Formula  Space group  System  Theory  Result  measured
Li4BaP2  R-3m  -  evGW@r²SCAN  calculated minimum direct band gap 2.397 eV  -
rhombohedral BaMg2As2O8  R-3  pressure: 3 GPa  DD-r²SCANH  calculated minimum direct band gap 7.653 eV  -
Al3GaSb2Bi2  Fmm2  -2% uniaxial strain along [010]  hybrid DFT (HSE06)  calculated minimum direct band gap 0.711 eV; total energy per atom referenced to zero strain 3.113 meV atom⁻¹; applied uniaxial stress (σ > 0 for tension) -1.645 GPa  -
cubic RbKO  F-43m  -  hybrid DFT (HSE06)  calculated minimum direct band gap 3.412 eV; median energy of optical transitions 9.281 eV  -
trigonal In4Ga2P3As3  P3m1  pressure: 3 GPa  hybrid DFT (HSE06)  calculated minimum direct band gap 0.969 eV  -
orthorhombic silicon carbide (SiC)  Imm2  pressure: 15 GPa  evGW0@r²SCAN  calculated minimum direct band gap 2.483 eV  SiC (cubic, F-43m) at ambient pressure: smallest direct gap = 6.0 eV (300 K)
K2NiF4-type barium orthostannate  -  -  DD-RSH-CAM  calculated minimum direct band gap 5.955 eV  -
Fr2Ag3Cl5  C2/m  on the lattice of Fr2Na3Cl5  DD-r²SCANH  calculated minimum direct band gap 5.213 eV  -
tetragonal ordered Sn0.5Ge0.5O2  I-4m2  pressure: 20 GPa  DFT (PBEsol)  calculated minimum direct band gap 2.954 eV  -
cubic KBaAs  F-43m  -  DFT (r2SCAN)  calculated minimum direct band gap 1.573 eV  -
tetragonal ordered Ga0.75Al0.25N  I-42m  uniaxial strain ε = -1.5% along [001]  hybrid DFT (HSE06)  calculated minimum direct band gap 3.638 eV  Ga0.75Al0.25N (alloy, P63mc): band gap = 3.95 eV (film, 106 nm, 300 K, spectroscopic ellipsometry)
MnSiO3  R-3  -  PBEsol+U  calculated minimum direct band gap 4.017 eV  -